PET-OMat-S (machine-learned potential) predicts that FeCoSi (space group P-3m1) has a formation energy from the elements of -0.4 eV atom⁻¹.
PBEsol gives FeTa2O6 (space group P42/mnm) (spins ferromagnetic) a highest spin moment of any atom of 3.494 μ_B. As measured, FeTa2O6 (P42/mnm) has an ordered moment of 4.08 μB (for Fe).
PBE+D3(BJ) predicts that 6H-SiC (space group P63mc) (started as P63mc (form 2)) has a calculated VBM–CBM gap of 2.0 eV. Experimentally, it has a band gap of 3.0 eV (6H, UV-Vis-NIR transmission).
SevenNet-l3i5+D3(BJ) (machine-learned potential) predicts that tetragonal AsF5 (space group I4/m, No. 87) (under 2 GPa pressure) has a cell volume per atom of 12 A^3/atom. In experiments on AsF5 (P63/mmc) at ambient pressure, the volume is 15.42 Å³/atom (diffraction).
PBEsol gives hexagonal CdZn2 (space group P6/mmm, No. 191) a mean density of states in a window of roughly ±0.2 eV centred on EF of 0.276 states/eV per atom, a second-order elastic constant C11 of 126.6 GPa, a second-order elastic constant C12 of 68.94 GPa, a second-order elastic constant C13 of 50.12 GPa, a second-order elastic constant C33 of 73.26 GPa and a second-order elastic constant C44 of -9.12 GPa.
PET-MAD-S 1.6 (machine-learned potential) predicts that monoclinic PtPdF8 (space group C2, No. 5) (-1% [100] uniaxial strain) has a cell volume per atom of 13 A^3/atom.
r2SCAN predicts that trigonal Fe2Te3 (space group P-31c, No. 163) has a magnetic moment of 0.6 Bohr magnetons per atom.
r2SCAN gives trigonal AgCdCrF6 (space group P-31c, No. 163) a magnetic moment of 0.3 Bohr magnetons per atom.
LDA predicts that a two-dimensional structure of Sb2Se3 has a VBM depth below vacuum of 5.4 eV.
r2SCAN predicts that orthorhombic Hf2ZrO6 (space group Immm, No. 71) has a minimum optical phonon frequency ω_min at the Γ point (imaginary modes negative) of 87.74 cm^-1.
RPBE gives Si a cell volume per atom of 21 A^3/atom. As measured, it has a volume of 20.02 Å³/atom (298 K, diffraction).
MACE-MPA-0 (machine-learned potential) predicts that orthorhombic YTi2CoH6 (space group Amm2, No. 38) has a formation energy from the elements of -0.4 eV atom⁻¹.
SevenNet-l3i5+D3(BJ) (machine-learned potential) predicts that InTe (space group R3m) has a formation energy from the elements of -0.3 eV atom⁻¹. Experiment gives InTe (I4/mcm) a formation enthalpy of -71.2 kJ/mol (298.15 K, direct synthesis in a calorimetric bomb).
r2SCAN+rVV10 predicts that orthorhombic Cs2S3 (space group Cmc21, No. 36) has a cell volume per atom of 33 A^3/atom. Experiment gives Cs2S3 (Cmc21) a volume of 34.21 Å³/atom (diffraction).
r2SCAN gives tetragonal Ag2Cu2PF (space group P4mm, No. 99) a calculated VBM–CBM gap of 0.3 eV.
PET-OMAD-S (machine-learned potential) gives tetragonal GaAl2 (space group I4/mmm, No. 139) (under 7.5 GPa pressure) a minimum optical phonon frequency ω_min at the Γ point (imaginary modes negative) of 104.0 cm^-1.
PBE gives cubic K2CuBiBr6 (space group Fm-3m, No. 225) (under 4 GPa pressure) a lattice parameter a of 10.63 Å, a calculated density of 4.591 g/cm3, a ⟨dNN⟩ of 2.799 Å, a min. Cu–1NN distance of 2.525 Å, a d_max from Cu to its first coordination shell of 2.525 Å and a change in cell volume of -11.12 %.
PBE gives tetragonal YPt2SnP (space group P4/nmm, No. 129) a formation energy from the elements of -0.8 eV atom⁻¹.
PBE+D3(BJ) predicts that Ta2Mo2O11 (space group R-3m) (at 2 GPa) has a cell volume per atom of 15 A^3/atom.
GFN1-xTB (tight binding) gives tetragonal ordered Ge0.9Si0.1 (space group I-4m2, No. 119) a second-order elastic constant C44 of 40.55 GPa, a νH of 0.287, an empirical-model Hv of 5.155 GPa, a speed of sound (longitudinal, polycrystalline) of 4.936 km s⁻¹, a polycrystalline transverse sound velocity of 2.698 km s⁻¹ and a ΘD (elastic) of 310.0 K.
PBE gives cubic ordered SnSe0.75S0.25 (space group Pm-3m, No. 221) a cell volume per atom of 27 A^3/atom.
PET-OMAD-S (machine-learned potential) predicts that MgAg6Zn (space group P4/mmm) has a polycrystalline shear modulus in the Voigt-Reuss-Hill approximation of 37.76 GPa, a Young's modulus (Voigt–Reuss–Hill average) of 100.6 GPa, a second-order elastic constant C11 of 133.1 GPa, a second-order elastic constant C12 of 83.21 GPa, a second-order elastic constant C13 of 84.62 GPa and a second-order elastic constant C33 of 131.4 GPa.
WC gives cubic ZrCo2 (space group Fd-3m, No. 227) a N(EF) of 1.269 states/eV per atom.
WC gives rhombohedral ordered Cd0.75Zn0.25Se (space group R-3m, No. 166) a mean density of states in a window of roughly ±0.2 eV centred on EF of 0.298 states/eV per atom.